- hexagonal magnesium zinc selenide (MgZnSe$_2$) (P6$_3$mc): PET-OMAD-S+D3(BJ) (machine-learned potential) (remark: without LO-TO splitting) ω$_{max}$(Γ) 342 cm⁻¹
- blue gold (AuIn$_2$), +3% biaxial strain in the (111) plane: RPBE (remark: without LO-TO splitting) ω$_{max}$(Γ) 108 cm⁻¹
- tetragonal Zr-Ag compound Zr$_2$Ag (I4/mmm), +1.5% biaxial strain in the (001) plane, other dimensions held: EAM (force field) (remark: doubtful: it relaxed to a cell whose proportions differ from the given one's by over 8%; without LO-TO splitting) ω$_{max}$(Γ) 168 cm⁻¹
- hexagonal titanium oxide (TiO) (P6$_3$/mmc): DFT (PBEsol) (remark: without LO-TO splitting) ω$_{max}$(Γ) 498 cm⁻¹
- tetragonal Ru-Ti compound Ru$_2$Ti$_3$ (I4/mmm): DFT (PBEsol) (remark: without LO-TO splitting) ω$_{max}$(Γ) 331 cm⁻¹
- tetragonal gallium aluminum arsenide (Ga$_2$AlAs$_3$) (I$\bar{4}$m2), on the lattice of Ga2AlP3: DFT (PBEsol) (remark: without LO-TO splitting) ω$_{max}$(Γ) 423 cm⁻¹
- cubic potassium telluride (K$_2$Te) (Fm$\bar{3}$m): DFT (PBEsol) (remark: without LO-TO splitting) ω$_{max}$(Γ) 111 cm⁻¹
- half-Heusler LiMgP (F-43m): DFT (PBEsol) (remark: without LO-TO splitting) ω$_{max}$(Γ) 348 cm⁻¹
- hexagonal diamond Si (P6$_3$/mmc), +0.75% shear strain between [1-100] and [11-20]: GFN1-xTB (tight binding) (remark: without LO-TO splitting) ω$_{max}$(Γ) 440 cm⁻¹ [expt.: unstrained Si (4-layer polytype, P63/mmc): highest zone-centre phonon = 516 cm⁻¹ (powder, Raman at room temperature)]
- trigonal Al$_2$BP$_3$ (P3m1): DFT (PBEsol) (remark: without LO-TO splitting) ω$_{max}$(Γ) 704 cm⁻¹
- Lu (P63/mmc), at 8 GPa: DFT (PBE) (remark: without LO-TO splitting) ω$_{max}$(Γ) 146 cm⁻¹
- chalcopyrite-type NaPN$_2$, +3% biaxial strain in the (001) plane: DFT (PBEsol) (remark: without LO-TO splitting) ω$_{max}$(Γ) 1057 cm⁻¹
- tetragonal strontium copper phosphide (SrCu$_2$P$_2$) (I4/mmm): DFT (PBEsol) (remark: without LO-TO splitting) ω$_{max}$(Γ) 322 cm⁻¹
- monoclinic ZrO$_2$, at 6 GPa: DFT (PBEsol) (remark: without LO-TO splitting) ω$_{max}$(Γ) 743 cm⁻¹ [expt.: ZrO2 (monoclinic, P21/c) at ambient pressure: highest zone-centre phonon = 757 cm⁻¹ (highest Raman-active mode, Raman spectroscopy)]
- BeTe (F-43m), at 1 GPa: DFT (PBEsol) (remark: without LO-TO splitting) ω$_{max}$(Γ) 482 cm⁻¹ [expt.: BeTe (F-43m): highest zone-centre phonon = 461 cm⁻¹ (film, Raman scattering)]
- L10 NiCu (P4/mmm): DFT (PBEsol) (remark: without LO-TO splitting) ω$_{max}$(Γ) 289 cm⁻¹
- hexagonal lithium barium arsenide (LiBaAs) (P$\bar{6}$m2), at 0.5 GPa: DFT (PBEsol) (remark: without LO-TO splitting) ω$_{max}$(Γ) 370 cm⁻¹
- WMo2 (I4/mmm): PET-OMAD-S (machine-learned potential) (remark: without LO-TO splitting) ω$_{max}$(Γ) 260 cm⁻¹
- rocksalt ZrN, -0.75% biaxial strain in the (001) plane: PET-OMat-S (machine-learned potential) (remark: without LO-TO splitting) ω$_{max}$(Γ) 481 cm⁻¹
- BN (F-43m), at 10 GPa: PET-OMAD-S (machine-learned potential) (remark: without LO-TO splitting) ω$_{max}$(Γ) 1060 cm⁻¹ [expt.: BN (F-43m) at ambient pressure: highest zone-centre phonon = 1054 cm⁻¹]
- cubic nickel silicide (NiSi$_2$) (Fm$\bar{3}$m), at 6 GPa: GFN1-xTB (tight binding) (remark: without LO-TO splitting) ω$_{max}$(Γ) 234 cm⁻¹
- tetragonal Ta-Nb-Ru compound TaNbRu$_2$ (P4/mmm): DFT (PBEsol) (remark: without LO-TO splitting) ω$_{max}$(Γ) 205 cm⁻¹
- HfCu2In (Fm-3m): DFT (PBEsol) (remark: without LO-TO splitting) ω$_{max}$(Γ) 176 cm⁻¹
- orthorhombic Ti-Al compound TiAl$_2$ (Cmcm): PET-OMAD-S (machine-learned potential) (remark: without LO-TO splitting) ω$_{max}$(Γ) 340 cm⁻¹
- rocksalt SnTe (Fm$\bar{3}$m): DFT-LDA (remark: without LO-TO splitting) ω$_{max}$(Γ) 32 cm⁻¹ [expt.: zone-centre TO phonon = 3.2 meV, or 25.8 cm⁻¹ (rock salt, 4 K)]
- tetragonal Pt-Co-Ni-Al compound PtCoNiAl$_3$ (P4mm): SevenNet-0 (machine-learned potential) (remark: without LO-TO splitting) ω$_{max}$(Γ) 324 cm⁻¹
- Sb2GaP2As (I-4m2): PET-MAD-S 1.6 (machine-learned potential) (remark: without LO-TO splitting) ω$_{max}$(Γ) 323 cm⁻¹
- β-Sn (I41/amd): GFN1-xTB (tight binding) (remark: without LO-TO splitting) ω$_{max}$(Γ) 207 cm⁻¹ [expt.: highest zone-centre phonon = 132.5 cm⁻¹ (β-Sn, Γ5 mode, neutron scattering)]
- AuCu3-type LaSn$_3$: DFT (PBEsol) (remark: without LO-TO splitting) ω$_{max}$(Γ) 148 cm⁻¹
- cubic potassium gold oxide (K$_3$AuO) (Pm$\bar{3}$m): DFT (PBEsol) (remark: without LO-TO splitting) ω$_{max}$(Γ) 241 cm⁻¹
- D022 TiAl$_3$ (I4/mmm), at 9 GPa: DFT (PBE) (remark: without LO-TO splitting) ω$_{max}$(Γ) 381 cm⁻¹
- trigonal mercury zinc sulfide (HgZn$_2$S$_3$) (P3m1): Stillinger-Weber (force field) (remark: without LO-TO splitting) ω$_{max}$(Γ) 456 cm⁻¹